GaAlSc4N6 (Cmmm)
functional: WC
remark: doubtful: the gap is so narrow that the bands may be inverted
CBM effective mass: 0.21 m_e

Al2CoRh (P4/mmm), (110) slab, 8.3 Å thick film
functional: WC
remark: doubtful: it includes the strain energy of another functional's geometry
surface energy: 2.18 J m-2

NbTiBa2S6 (P-3m1)
functional: rev-vdW-DF2
remark: doubtful: the average over energy may be far from the value at the Fermi level itself, and can even change the other way
density of states N(E) averaged over approximately E_F ± 0.4 eV: 0.149 states/eV per atom

Ca3SSe2 (P-6m2), (11-20) slab, 6.1 Å thick film
functional: HSE06@PBE
electron affinity: 2.29 eV

PtRu3 (P-6m2), Ag-for-Ru substitution (site 3 of 4), doped with 16.7% silver and biaxially strained by -1% in the (0001) plane
functional: LDA
density of states N(E) averaged over approximately E_F ± 0.4 eV: 1.039 states/eV per atom

CoNiCu2 (Pmm2)
functional: PBEsol
remark: doubtful: it includes the strain energy of another functional's geometry
E_form: 0.08 eV/atom

ZrHfCN (R3m), (11-20) slab, 4.9 Å thick film
functional: rev-vdW-DF2
work function φ: 3.69 eV

CsAl3 (F222), Cd substituting for Al (4-fold site), 1 in 18
functional: PBE
energy of substitution: 0.07 eV

anatase titanium dioxide
functional: PBEsol
volume: 11.3 Å³ per atom
measured: volume = 11.37 Å³/atom (298 K, diffraction)

GaIn4AsPSb3 (Cm)
functional: PET-OMAD-S (machine-learned potential)
E_form: -0.12 eV/atom

β-tin Si (I41/amd), As substituting for Si, 1 in 32
functional: revTPSS
remark: doubtful: it includes the strain energy of another functional's geometry
energy of substitution: 0.29 eV

GaInSe2 (P63mc), nanosheet, 2-layer-thick film
functional: SevenNet-l3i5+D3(BJ) (machine-learned potential)
cleaving energy: 0.30 J m-2

CuPt-ordered GaAlAs2 (R3m), Sn substituting for As (next to 1 Al and 3 Ga), 1 in 14
functional: r2SCAN
remark: doubtful: it includes the strain energy of another functional's geometry
energy of substitution: 2.20 eV

α-germanium monosulfide, nanosheet, 1 ML
functional: rev-vdW-DF2
IP: 5.13 eV
measured: GeS (orthorhombic layered, Pnma): ionisation energy = 5.74 eV (XPS)

InGa4AlP6 (P3m1), neutral P vacancy (site 1 of 6), 36-atom cell
functional: PBE
average outward movement of the atoms coordinating the defect site: -0.272 angstrom
greatest distance moved by any host atom: 0.365 angstrom

WMoTe2SSe (P1), neutral Se-on-S antisite (site 1 of 2), 24-atom cell
functional: r2SCAN+D3(BJ)
average outward movement of the atoms coordinating the defect site: 0.028 angstrom
greatest distance moved by any host atom: 0.031 angstrom